Simulation summary

Compound & Space group & System & experimental value & Theory & Remark & Result \\
\hline
nickel (Ni) & Im-3m, No. 229 & external pressure of 4.5 GPa & Ni (bcc, Im-3m): saturation moment per atom = 0.52 μB (film, grown on GaAs(100), thickness up to 3.5 nm) & PBEsol & doubtful & net magnetic moment μ 0.49 μB/atom \\
nickel hexathiohypodiphosphate (NiPS₃) & C2/m, No. 12 & biaxial ε∥ = -0.5%, (001) plane & unstrained NiPS3 (monoclinic layered honeycomb, C2/m): ordered moment = 1.05 μB (for Ni, quoted from earlier experiment) & SCAN & - & maximum local spin moment 1.369 Bohr magnetons \\